DFT results

Calculations on a (001)-oriented surface of cesium fluoborate (CsBF4) [#62] (11.5 Å film) with HSE06 yield a VBM depth below vacuum of 10.04 eV.
Calculations on an ultrathin sheet of CaTlI3 [#11] (4 layers) with HSE06 yield a VBM depth below vacuum of 6.38 eV.
Calculations on a (100)-oriented surface of zirconium(IV) selenide (ZrSe2) [#29] (6.7 Å film) with HSE06@PBE yield a VBM depth below vacuum of 4.70 eV. Experimentally, ZrSe2 (P-3m1) has an ionisation energy of 6.12 eV (single crystal, (001) face, photoemission).
Calculations on an ultrathin sheet of SbSeCl [#156] (4 layers) with LDA (remark: doubtful) yield a VBM depth below vacuum of 4.59 eV.
With rev-vdW-DF2, we obtain for an ultrathin sheet of mercury dibromide (HgBr2) [#164] (2 layers) a VBM depth below vacuum of 7.07 eV.
Calculations on the (010) surface of SrHOI [Pnma] (10.5 Å film) with r2SCAN+D3(BJ) yield a VBM depth below vacuum of 5.37 eV.
With HLE16, we obtain for a (010)-oriented surface of SrCuBiS3 [#11] (7.9 Å film) a VBM depth below vacuum of 5.68 eV.
With r2SCAN, we obtain for tellurium at the sulfur position (next to 2 Hf and 1 Zr) in a sheet of HfZrS2Se2 (1 in 12) (remark: doubtful) a VBM depth below vacuum of 6.09 eV.